{"formula": "ordered AuGaS1.5Se0.5", "sg": "C2", "case": "cell parameters taken from Ag2Ga2S3Se", "xc": "PET-OMAD-S (machine-learned potential)", "lowest optical-branch frequency at the BZ center (negative for an imaginary mode) [cm⁻¹]": -36.84}
{"formula": "ZnRb2H4", "sg": "I4/mmm", "xc": "PET-MAD-S 1.6 (machine-learned potential)", "lowest optical-branch frequency at the BZ center (negative for an imaginary mode) [cm⁻¹]": -344.2}
{"formula": "tetragonal ZrO2", "case": "shear strain of +4.5% between the [100] and [001] directions", "xc": "PBEsol", "computed Eg (direct) [eV]": 4.130, "experiment": "ZrO2 (tetragonal, P42/nmc): smallest direct gap = 5.87 eV (film, nanostructure, 5 nm layers in Al2O3 nanolaminate, Al2O3 absorption subtracted, optical transmission and reflection)"}
{"formula": "Cu2HgGeTeS2Se", "sg": "Cm", "xc": "HSE06", "computed VBM–CBM gap [eV]": 0.7}
{"formula": "InNdOSe2", "sg": "P4/nmm", "case": "at a pressure of 4.5 GPa", "xc": "PBEsol+SOC", "computed VBM–CBM gap [eV]": 0.0}
{"formula": "Au2In2PbSb", "sg": "R3m", "xc": "HSE06", "mean atomic volume [Å^3/atom]": 26}
{"formula": "Mo6IrAl", "sg": "P4/mmm", "xc": "LDA", "density of electronic states g(E) within roughly 0.2 eV on either side of the Fermi level [states/eV per atom]": 0.786}
{"formula": "ScRbGeBr2Cl4", "sg": "C2", "xc": "PBEsol", "remark": "doubtful", "CBM effective mass [mₑ]": 8.76}
{"formula": "zinc-blende InP", "sg": "F-43m", "xc": "vdW-DF-cx", "remark": "without LO-TO splitting", "maximum zone-center phonon frequency (no LO-TO splitting) [cm⁻¹]": 298, "experiment": "highest zone-centre phonon = 305 cm⁻¹ (zinc blende, single crystal, 300 K, Raman scattering)"}
{"formula": "Cd4MgZnSe5Te", "sg": "Cm", "xc": "r2SCAN-L", "remark": "doubtful: it includes the strain energy of another functional's geometry", "E_form [eV/atom]": -0.8}
{"formula": "BaCaAg2Te2F2", "sg": "P4mm", "xc": "PET-MAD-S 1.6 (machine-learned potential)", "single-crystal elastic constant C44 [GPa]": 22.68, "Poisson's ratio from the Hill-averaged bulk and shear moduli": 0.318, "isotropic aggregate VP [km/s]": 3.569, "vt (polycrystal) [km/s]": 1.843, "ΘD (elastic) [K]": 215.9}
{"formula": "AgNCO", "sg": "P2_1/m", "case": "-3% uniaxial strain parallel to [100]", "xc": "rVV10", "lowest optical-branch frequency at the BZ center (negative for an imaginary mode) [cm⁻¹]": 38.17}
{"formula": "TiW", "sg": "Cmmm", "xc": "MACE-MPA-0 (machine-learned potential)", "mean atomic volume [Å^3/atom]": 16}
{"formula": "InSr2SbO6", "sg": "C2/m", "xc": "GW (G0W0@HSE06)", "computed VBM–CBM gap [eV]": 4.3, "experiment": "InSr2SbO6 (P21/c): optical gap = 4.0 eV (roughly, leaving aside a weak absorption at lower energies, at room temperature, by diffuse reflectance, on a powder)"}
{"formula": "BeNaP", "sg": "P4/nmm", "xc": "HSE06", "mean atomic volume [Å^3/atom]": 16}
{"formula": "Hf2Sn3S4Se6", "sg": "P3m1", "xc": "HSE06+D3(BJ)", "computed Eg (direct) [eV]": 1.652, "reciprocal of the direction-averaged inverse hole effective mass [mₑ]": 0.293}